At the DFT-LDA level, In3AlAsSb3 (Pm) shows a calculated band gap of 0.00 eV.

According to HISS, Bi4Te4SeS (P2/m) has a calculated smallest direct gap of 0.886 eV.

According to r²SCAN, wurtzite cadmium monosulfide (P63mc) (at 3 GPa) has a volume of 24.4 Å³/atom. When CdS (P63mc) at ambient pressure is measured, the volume is 25.12 Å³/atom (diffraction).

According to LC-ωPBE, Lu4S4TeSe (C2/m) has a calculated band gap of 7.16 eV.

At the WC level, ScGaAlN3 (Imm2) (+1.5% uniaxial strain along [010]) shows a calculated band gap of 1.60 eV.

According to HSE, Hg2Cu3S3Te2 (R3m) has a volume of 23.3 Å³/atom.

At the r2SCAN+SOC level, niobium germanide (Nb2Ge) (P-62m) shows a formation energy of -0.40 eV/atom.

According to r²SCAN, Sr2H3Br (P-3m1) (on the lattice of Ba2H3Br) has a static dielectric constant of 29.1.

According to SevenNet-0 (machine-learned potential), Hf3C2N (P-3m1) (+3.6% shear strain between [0001] and [1-100]) has a lowest optical phonon at the zone centre (negative if imaginary) of 84.20 cm⁻¹.

According to DFT-LDA, RuP4 (ruthenium tetraphosphide) (P21/c) (on the lattice of CdP4) (remark: without LO-TO splitting) has a highest zone-center phonon of 378 cm-1.

According to HSE, BaLaSi2Ge2 (P-3m1) (on the lattice of BaLaAl2Ge2) has a density of states within about 0.2 eV of the Fermi level of 0.439 states/eV per atom.

According to PBE0, Ba2ZnTe2F2 (P-4m2) (remark: without LO-TO splitting) has a highest zone-center phonon of 257 cm-1.